Calculated properties

AgSO<sub>3</sub> (silver dithionate) (C2/m); r2SCAN+rVV10; calculated electronic band gap: 0.00 eV
Cu<sub>2</sub>Ni<sub>3</sub>Pt (P-3m1); HSE06; calculated electronic band gap: 0.00 eV
zircon-type ytterbium orthovanadate; HLE17 (remark: 4f levels left out); calculated electronic band gap: 3.02 eV [expt.: band gap 3.79 eV (optical absorption)]
AlCd<sub>2</sub> (Immm), cell parameters taken from Ag<sub>2</sub>Al; r²SCAN; calculated electronic band gap: 0.00 eV
SrRh4P3 (P4/mmm), +1.2% shear strain between [110] and [001]; optB88-vdW; calculated electronic band gap: 0.00 eV
cubic RbCdF3 (Pm-3m); DD-r2SCANH; calculated electronic band gap: 8.04 eV
Ba2UCrO6 (P4/mmm), P4/mmm order with 67% unlike pairs; M06-SX; calculated electronic band gap: 3.62 eV
AsCa (P6<sub>3</sub>/mmc), NiAs-type before relaxation; r²SCAN; calculated electronic band gap: 0.00 eV
AlH<sub>5</sub>Na<sub>2</sub> (P4/mmm), (110) in-plane biaxial strain of +1.2%; HSE06; calculated electronic band gap: 2.88 eV
Nb2NiBi (P21/m); HSEsol+SOC; calculated electronic band gap: 0.00 eV
Cl<sub>6</sub>Na<sub>2</sub>Os (R-3), (0001) in-plane biaxial strain of -1%; optPBE-vdW (remark: doubtful); calculated electronic band gap: 0.00 eV
C<sub>4</sub>H<sub>9</sub>NO<sub>2</sub>Te (P-1); evGW@r2SCAN; calculated electronic band gap: 5.67 eV
SSe<sub>9</sub>Ta<sub>4</sub>W (R3m); rVV10; calculated electronic band gap: 0.00 eV
Al<sub>3</sub>Ni<sub>3</sub>Ru<sub>2</sub>Si<sub>2</sub> (Amm2), (001) in-plane biaxial strain of +1%; HSE06; calculated electronic band gap: 0.00 eV
As<sub>2</sub>Ga<sub>4</sub>NSb (R3m); MS-PBEl; calculated electronic band gap: 0.00 eV
MnZrO3 (R3c), +1.5% biaxial strain in the (0001) plane; LDA; calculated electronic band gap: 1.61 eV
AlIn<sub>3</sub>P<sub>2</sub>Sb<sub>2</sub> (P-4m2); HSE06; calculated electronic band gap: 0.82 eV
Mn3WO6 (R-3), -1.5% uniaxial strain along [11-20], other dimensions held; LDA+U+SOC (remark: not the ground state); calculated electronic band gap: 1.20 eV
Cu<sub>6</sub>S<sub>3</sub>Se<sub>2</sub>Te (R3m); HSE06; calculated electronic band gap: 0.00 eV
Ag<sub>2</sub>BaSiZn (Imm2); r²SCAN; calculated electronic band gap: 0.00 eV
AlCaMgTl<sub>2</sub> (I-4m2); WC; calculated electronic band gap: 0.00 eV
Cu<sub>4</sub>O<sub>6</sub>PbSr (C2/m), under uniaxial strain of -4.5% in the [100] direction; PBEsol+D3; calculated electronic band gap: 0.00 eV
NbRh<sub>3</sub> (P6<sub>3</sub>/mmc); HSE06; calculated electronic band gap: 0.00 eV
Al<sub>3</sub>GaN<sub>2</sub>P<sub>2</sub> (P3m1), (11-20) in-plane biaxial strain of -0.75%; LDA; calculated electronic band gap: 0.00 eV
Hf4SnS9Se (P3m1), at 6 GPa; PBEsol0; calculated electronic band gap: 1.61 eV
Re4CrSi3 (I4/mcm); vdW-DF-C09; calculated electronic band gap: 0.00 eV
Al7As3Bi4 (R3m), on the lattice of Al7As3Sb4; HSE06; calculated electronic band gap: 0.41 eV
CF<sub>4</sub> (carbon tetrafluoride) (C2/c), pressure: 2 GPa; HSE06+D3; calculated electronic band gap: 12.30 eV
Mg2AgF5 (Cmcm), -1% biaxial strain in the (001) plane; HSE06; calculated electronic band gap: 4.33 eV
NaCaTlGe (F-43m), on the lattice of NaCaTlSn; GGA-PBEsol; calculated electronic band gap: 0.00 eV
BrIrTe (P3m1); vdW-DF; calculated electronic band gap: 1.15 eV
1T''-niobium ditelluride, under uniaxial strain of +2.25% in the [010] direction; HSE06; calculated electronic band gap: 0.00 eV [expt.: unstrained NbTe2 (C2/m): band gap 0 eV (a metal, no gap)]